Simulation summary

r²SCAN run on tetragonal NbP (space group I4_1md, #109) (remark: doubtful: it includes the strain energy of another functional's geometry) finished: ΔEf = -1.11 eV/atom
GFN1-xTB (tight binding) run on wurtzite CuI (space group P6_3mc, #186) finished: cell volume per atom = 29.7 Å³ per atom; vs measured: volume 28.51 Å³/atom (diffraction)
MACE-MPA-0 (machine-learned potential) run on monoclinic Ti3W9Al4 (space group C2, #5) (remark: without LO-TO splitting) finished: top zone-centre optical mode = 322 cm⁻¹
PBE+D3(BJ) run on rhombohedral Tl2Ga2Se3Te (space group R3m, #160) finished: ΔEf = -0.25 eV/atom
GW (G0W0@PBE) run on wurtzite BN, -0.8% axial strain in the [11-20] direction finished: theoretical minimum vertical band gap = 10.23 eV; vs measured: BN (hexagonal (layered), P63/mmc): smallest direct gap 6.42 eV (film, 300 K, photocurrent excitation spectroscopy)
LDA run on TiMo3Fe8 (space group P3m1), -1.5% uniaxial strain along [0001] finished: density of electronic states g(E) within roughly 0.4 eV on either side of the Fermi level = 1.356 states/eV per atom, energy relative to the unstrained structure = 2.923 meV/atom, uniaxial normal stress (compression negative) = -5.941 GPa
PET-OMat-S (machine-learned potential) run on HfSiSe (space group P4/nmm) finished: cell volume per atom = 18.4 Å³ per atom; vs measured: volume 18.27 Å³/atom (diffraction)
MACE-MPA-0 (machine-learned potential) run on cubic AuLiGa2 (space group Fm-3m, #225) finished: elastic stiffness constant C11 = 55.59 GPa, elastic stiffness constant C12 = 61.79 GPa, elastic stiffness constant C44 = 26.29 GPa
LDA run on Hf2Pb3C3Sn2 (space group R3m) finished: unit-cell parameter a = 3.454 Å, unit-cell parameter c = 59.05 Å, volumetric mass density = 10.23 g/cm^3, average distance from each atom to its closest neighbor = 2.379 Å, min. Pb–1NN distance = 2.192 Å, maximum distance from Pb to its first-shell neighbors = 2.246 Å
GGA-PBEsol run on thortveitite-type Mg2As2O7 finished: unit-cell parameter a = 6.474 Å, length of lattice vector b = 8.614 Å, unit-cell parameter c = 4.801 Å, volumetric mass density = 3.945 g/cm^3, average distance from each atom to its closest neighbor = 1.766 Å, cell angle beta (conventional cell) = 102.5 °; vs measured: a = 6.567, b = 8.524, c = 4.739 Å (X-ray diffraction, on the paper's own axes), density 4.004 g/cm³ (thortveitite type, X-ray density)
rVV10 run on cubic perovskite PbSnO3 (space group Pm-3m, #221), under 5 GPa finished: bulk modulus = 174 GPa
LDA run on tetragonal KMgBi (space group P4/nmm, #129) finished: lowest zone-centre optic mode frequency (negative when imaginary) = 55.80 cm⁻¹